Simulation summary

Crystal & Space group & Functional & Cell volume per atom [A^3/atom] & experiment \\
\hline
Sn3GeO8 & C2/m & GGA-PBEsol & 11.5 & - \\
GaAlP2 & Pmc21 & GGA-PBEsol & 20.3 & - \\
3R-AgAlO2 & - & WC & 11.1 & AgAlO2 (P63/mmc): volume = 11.09 Å³/atom (diffraction) \\
SrIn2Al2 & Imm2 & GGA-PBE & 25.9 & - \\
FeCo6 & R-3m & MACE-MPA-0 (machine-learned potential) & 11.1 & - \\
YInSi2O7 & C2 & SevenNet-l3i5 (machine-learned potential) & 12.9 & - \\
HfSSe & P3m1 & optB88-vdW & 23.9 & - \\
Ba2ZnWO6 & Fm-3m & GGA-PBEsol & 13.2 & volume = 13.37 Å³/atom (diffraction) \\
Mg2ZnO3 & Immm & GGA-PBEsol & 9.5 & - \\
HfZrTiS6 & R3 & PET-MAD-S 1.6+D3(BJ) (machine-learned potential) & 21.3 & - \\
MgCdGe2O6 & R3 & RPBE & 11.3 & - \\
Zn4Se2TeS & I-42m & Stillinger-Weber (force field) & 23.5 & - \\
Ga2BSbAs2 & P3m1 & GGA-PBEsol & 21.0 & - \\
chalcopyrite LiAlTe2 & - & GGA-PBEsol & 29.5 & - \\
HfZrNbN3 & I4mm & GGA-PBEsol & 11.2 & - \\
cubic AlP & - & PBEsol+D3 & 20.2 & - \\